{"compound": "(101) orthorhombic CoDySi surface", "space_group": "Pnma", "method": "RPBE", "OH adsorption energy using the revised PBE functional of Hammer, Hansen and Nørskov [eV]": -1.64, "Cl adsorption energy (RPBE) [eV]": -2.37, "difference in adsorption energy (Cl minus OH) calculated with the RPBE functional [eV]": -0.732}
{"compound": "monoclinic Mo4CaBa5O18", "space_group": "C2", "method": "HSE06", "net magnetic moment μ [μB per atom]": 0.00}
{"compound": "orthorhombic SnBa", "space_group": "Cmcm", "method": "r2SCAN", "net magnetic moment μ [μB per atom]": 0.00}
{"compound": "Sr3Au8Sn3", "space_group": "Pnnm", "method": "r2SCAN", "mass density [g/cm3]": 11.16, "formation energy ΔE_cp relative to the most competing phases [meV/atom]": -5, "cohesive energy [eV atom⁻¹]": 3.64, "DOS at E_F [per eV per atom]": 0.30}
{"compound": "chalcopyrite MgSiAs2", "space_group": "I-42d", "method": "r2SCAN+rVV10", "theoretical smallest direct gap [eV]": 1.43, "observed": "band gap 1.83 eV"}
{"compound": "zircon-type VGdO4", "method": "HSE06", "remark": "the magnetic order is undecided", "net magnetic moment μ [μB per atom]": 0.00}
{"compound": "tetragonal BiAsO4", "space_group": "I41/amd", "method": "r2SCAN", "ΔH_f [eV atom⁻¹]": -1.41, "observed": "BiAsO4 (phase not stated): formation enthalpy -795.21 kJ/mol (298.15 K)"}
{"compound": "(001) orthorhombic Rh3B surface", "space_group": "Pnma", "method": "the study of adsorption in HSE06 (starting from r2SCAN's structures)", "HSE06-calculated hydrogen adsorption energy ΔE_H [eV]": -0.784}